Computed values

| Crystal | Symmetry | System | Functional | Remark | Highest zone-center phonon [cm-1] | measured |
|---|---|---|---|---|---|---|
| monoclinic CuBSSe | Cc | - | hybrid DFT (HSE06) | without LO-TO splitting | 664 | - |
| Be3Zn2SeTe4 | R3m | - | DFT-PBEsol | without LO-TO splitting | 521 | - |
| orthorhombic Bi₂SiO₅ | Cmc2₁ | +1.2% shear strain between [001] and [010] | DFT-PBEsol | without LO-TO splitting | 1005 | - |
| monoclinic SiO₂ | C2 | +0.75% uniaxial strain along [100] | DFT (r2SCAN) | without LO-TO splitting | 1203 | unstrained SiO2 (rutile (stishovite), P42/mnm): highest zone-centre phonon = 967 cm⁻¹ (Raman scattering) |
| rhombohedral CdGaSbTe | R3m | +2.25% biaxial strain in the (0001) plane | DFT-PBEsol | without LO-TO splitting | 193 | - |
| tetragonal ZrCdAg₂ | I4̄m2 | - | DFT-PBEsol | without LO-TO splitting | 186 | - |
| cubic K₂SCl₆ | Fm3̄m | - | PET-OMAD-S (machine-learned potential) | without LO-TO splitting | 362 | - |
| PtNi | R-3m | +0.5% biaxial strain in the (11-20) plane | SevenNet-l3i5 (machine-learned potential) | without LO-TO splitting | 261 | - |
| ZnO | - | - | DFT-PBEsol | without LO-TO splitting | 530 | highest zone-centre phonon = 551.7 cm⁻¹ (single crystal, 10 K, inelastic neutron scattering) |
| orthorhombic CsAg₂Br₃ | Immm | - | WC | without LO-TO splitting | 157 | - |
| cubic Pd₃In | Pm3̄m | - | PET-OMAD-S (machine-learned potential) | without LO-TO splitting | 201 | - |
| CsRb2Ir3Te6 | Cm | - | hybrid DFT (HSE06) | without LO-TO splitting | 186 | - |
| trigonal AlVW | P3m1 | - | MACE-MPA-0 (machine-learned potential) | without LO-TO splitting | 320 | - |
| orthorhombic Sc₂TiO₅ | Cmc2₁ | - | DFT-PBEsol | without LO-TO splitting | 916 | - |
| Sc2PbHfO6 | R3 | - | vdW-DF3-opt1 | without LO-TO splitting | 665 | - |
| trigonal SnO₂ | P3₂21 | - | DFT-PBEsol | without LO-TO splitting | 752 | SnO2 (rutile, P42/mnm): highest zone-centre phonon = 779.5 cm⁻¹ (powder, 80 K, Raman spectroscopy) |